Calculated properties

With optB88-vdW, we obtain for Hf4B2GeZn in P-6m2 (keeping the Hf4C2GeZn lattice) a theoretical energy gap of 0.00 eV. Calculations on L10 CoPt in P4/mmm with OFR2 yield a volume per atom of 13.0 Å3/atom. Experiment gives it a volume of 13.34 Å³/atom (diffraction). Calculations on CuCN2 in P63/mmc with r2SCAN meta-GGA yield a heat of formation of 0.31 eV per atom. Calculations on CrPd3Au in C2/c (non-spin-polarized) with DFT (PBEsol) yield a theoretical energy gap of 0.00 eV. Calculations on Ti4PdCu in Cmmm with revTPSS (remark: doubtful: it includes the strain energy of another functional's geometry) yield a total energy with respect to the P4/mmm structure of 4.12 meV atom⁻¹. With PET-MAD-S 1.6 (machine-learned potential), we obtain for NbRu4Al3 in I41/amd a heat of formation of -0.73 eV per atom. With AM05, we obtain for Pt2Si3 in P63/mmc ((10-10)-plane biaxial strain: +3%) a density of states within about 0.2 eV of the Fermi energy of 0.318 states/eV per atom. With DFT-LDA, we obtain for Ni2CoPb in F-43m (keeping the Ni2CoSn lattice) a density of states within about 0.2 eV of the Fermi energy of 1.123 states/eV per atom, a mean Fermi velocity ⟨v_F⟩ of 2.212 10⁵ m/s and a largest atomic spin magnetic moment of 0.000 μ_B. Calculations on C18H12N2O2 in C2 (pressure: 4 GPa) with rVV10 yield a volume per atom of 8.3 Å3/atom. Calculations on IrSb in P63/mmc with HSE06 hybrid DFT yield a theoretical energy gap of 0.00 eV. With PET-OMat-S (machine-learned potential), we obtain for CoSi2 in C2/m a VRH shear modulus G of 77.90 GPa, a Hill Young's modulus E_H of 199.3 GPa, a ν_H of 0.279, a longitudinal sound velocity v_l (polycrystalline) of 7.117 km s⁻¹, a v_t (polycrystal) of 3.940 km s⁻¹ and a θ_D from the mean sound velocity of 560.2 K. Measurements on CoSi2 (Fm-3m) find a Young's modulus of 160 GPa and a Debye temperature of 510 K. Calculations on COTe in R3m with r²SCAN+D3(BJ) yield a VRH shear modulus G of 4.08 GPa, a Hill Young's modulus E_H of 10.07 GPa, a second-order elastic constant C11 of 9.60 GPa, a second-order elastic constant C12 of 3.19 GPa and a second-order elastic constant C13 of 1.50 GPa. Calculations on PtFe6Ni7 in P4/mmm (pressure: 1.5 GPa) with OFR2 yield a density of states within about 0.4 eV of the Fermi energy of 0.809 states/eV per atom, a DOS spin polarization near E_F of -48.29 % and a largest atomic spin magnetic moment of 2.777 μ_B. Calculations on cubic ScN ((001)-plane biaxial strain: +1%) with DFT (PBEsol) (remark: without LO-TO splitting) yield a highest Γ-point phonon frequency of 324 1/cm. Experimentally, ScN (Fm-3m) has a highest zone-centre phonon of 340.7 cm⁻¹ (film, spectroscopic ellipsometry). With DFT (PBEsol), we obtain for Sc2C in P-3m1 a volume per atom of 17.6 Å3/atom. With Stillinger-Weber (force field), we obtain for zinc-blende HgTe ((110)-plane biaxial strain: -1%) a strain energy per atom of 1.341 meV atom⁻¹ and an avg. in-plane stress (+ = tension) of -0.639 GPa. Calculations on AuBi in I4/m with r2SCAN meta-GGA yield a volume per atom of 27.0 Å3/atom. Calculations on PbH3BrClF in Pnma (at 4 GPa) with WC yield an electron effective mass of 0.83 m0. With mBEEF, we obtain for Hf2VW3 in P4/mmm (keeping the Ta2VW3 lattice) a density of states within about 0.2 eV of the Fermi energy of 1.277 states/eV per atom. Calculations on In5AsSb4 in I-4 with TASK (remark: doubtful: the gap is so narrow that the bands may be inverted) yield an electron effective mass of 0.02 m0. With DFT (PBEsol), we obtain for La3IrNi2Pb3 in P-62m a volume per atom of 22.8 Å3/atom. With DFT (PBEsol), we obtain for MnIr2Al4 in R-3m a volume per atom of 14.7 Å3/atom. Calculations on ZnCrO2 in Cmmm with LDA+U yield a largest atomic spin magnetic moment of 3.586 μ_B. Calculations on Ca3Au2Cd2Sb4 in P-3m1 (keeping the Ca3Au2Zn2Sb4 lattice) with DFT (PBEsol) yield a theoretical energy gap of 0.00 eV.